Computed values

According to r2SCAN+rVV10, Hg8Zn3CoTe12 (P1) has an average volume per atom of 32.1 Å3/atom.

At the GW (G0W0 from r2SCAN) level, ZnAlON (Pmc21, no. 26) (start: r²SCAN) shows a calculated electronic band gap of 4.08 eV.

According to HSEsol, Hg4TeSeS2 (I-42m, no. 121) has an average volume per atom of 27.9 Å3/atom.

At the r2SCAN level, the (201) surface of Cu5Au4Al (P-1) shows a workfunction of 4.93 eV.

At the r2SCAN level, M-dysprosium tantalate shows a B_0 of 169 GPa.

According to r2SCANh, TaCd8Zn7Si16P32 (I-4, no. 82) has a calculated electronic band gap of 0.68 eV.

According to RPBE, a (1-10)-oriented BaCa2Au4 surface (P-1, no. 2) (remark: relaxed again to a volume 8% larger than its try's) has an E_ads(H) from RPBE of 0.00 eV.

At the HSE06 level, PrHI2 (R3m, no. 160) (remark: 4f levels left out) shows a calculated electronic band gap of 3.77 eV.

At the RPBE level, a (111)-oriented Pd20Hg3P6 surface (Fm-3m, no. 225) (slab: large) shows an E_ads(H) from RPBE of -0.06 eV, an E_ads(S) from RPBE of -0.42 eV and a difference in energy of adsorption (H minus S) at the GGA-RPBE level of 0.36 eV.

According to r2SCAN+D4, a (001)-oriented Y3C surface (Immm, no. 71) has a workfunction of 2.94 eV.

At the r2SCAN+rVV10 level, Y2C2Te (C2/c, no. 15) shows a B_0 of 80 GPa.

At the r2SCAN level, the (210) surface of ZrNbCo4 (F-43m) shows a workfunction of 4.04 eV.

According to HSE06, Ag2InGaSe4 (I-4, no. 82) has a calculated direct band gap of 1.18 eV and a calculated band gap with SOC of 1.12 eV. As measured, AgGa0.5In0.5Se2 (alloy, I-42d) has a band gap of 1.4 eV (optical transmission edge).

At the r2SCAN level, τ7-Fe2Al3Si3 shows a mass density of 4.43 g/cm³, an energy above the convex hull of competing phases of 15 meV per atom, a cohesive energy per atom of 4.48 eV per atom and a total density of states (TDOS) at E_F of 0.24 per eV per atom.

According to r2SCAN, Ba2NiScPO3 (P4/nmm, no. 129) has a mass density of 5.52 g/cm³, an energy above the convex hull of competing phases of -5 meV per atom, a cohesive energy per atom of 5.67 eV per atom and a total density of states (TDOS) at E_F of 0.19 per eV per atom.

At the RPBE level, a (121)-oriented Y3Cu4Ge4 surface (Immm, no. 71) shows an E_ads(O) from RPBE of -1.12 eV, a RPBE E_ad(CO) of -0.62 eV and a RPBE adsorption energy difference ΔE_O − ΔE_CO of -0.50 eV.